DFT results

Crystal  Symmetry  System  Functional  Result  measured
Ca2CdPSb  #36  uniaxial strain ∥ [100]: -1%  r2SCAN  lattice constant a 4.326 Å; lattice constant b 16.36 Å; lattice constant c 7.626 Å; density 4.250 g/cm³; mean distance to the nearest neighbour 2.789 Å; shortest distance from Ca to its first shell of neighbours 2.860 Å  -
Sr6AgPt  #148  -  r2SCAN  lattice constant a 7.585 Å; lattice constant c 21.80 Å; density 3.801 g/cm³; mean distance to the nearest neighbour 3.024 Å  -
Ta2HfS2Se4  #156  1 GPa  r2SCAN+D3(BJ)  lattice constant a 3.456 Å; lattice constant c 19.27 Å; density 7.668 g/cm³; mean distance to the nearest neighbour 2.573 Å; shortest distance from Hf to its first shell of neighbours 2.533 Å; longest distance from Hf to its first shell of neighbours 2.535 Å  -
CdCu7O8  P3m1  -  r2SCAN  lattice constant a 3.164 Å; lattice constant c 21.66 Å; density 6.061 g/cm³; mean distance to the nearest neighbour 1.937 Å; shortest distance from Cd to its first shell of neighbours 2.160 Å; longest distance from Cd to its first shell of neighbours 2.186 Å  -
Ru4Cu3Al3  #8  biaxial ε∥ = +1.6%, (001) plane  r2SCAN  lattice constant a 15.52 Å; lattice constant b 2.936 Å; lattice constant c 5.936 Å; density 8.483 g/cm³; mean distance to the nearest neighbour 2.554 Å; shortest distance from Ru to its first shell of neighbours 2.555 Å  -
Ba2Bi2O5  P21/c  at 3 GPa  r2SCAN  lattice constant a 7.248 Å; lattice constant b 7.528 Å; lattice constant c 5.970 Å; density 8.004 g/cm³; mean distance to the nearest neighbour 2.200 Å; shortest distance from O to its first shell of neighbours 2.066 Å  Ba2Bi2O5 (P21/c): a = 7.341, b = 7.579, c = 6.072 Å (synchrotron X-ray and neutron powder diffraction, on the paper's own axes)
Ca8Ni3Pt  Pm  -  r2SCAN  lattice constant a 5.966 Å; lattice constant b 4.046 Å; lattice constant c 14.57 Å; density 3.266 g/cm³; mean distance to the nearest neighbour 2.747 Å; β of the conventional cell 90.05 °  -
CoNiSi2  #4  biaxial ε∥ = +2.4%, (010) plane  r2SCAN  lattice constant a 4.516 Å; lattice constant b 4.330 Å; lattice constant c 4.526 Å; density 6.521 g/cm³; mean distance to the nearest neighbour 2.314 Å; shortest distance from Ni to its first shell of neighbours 2.323 Å  -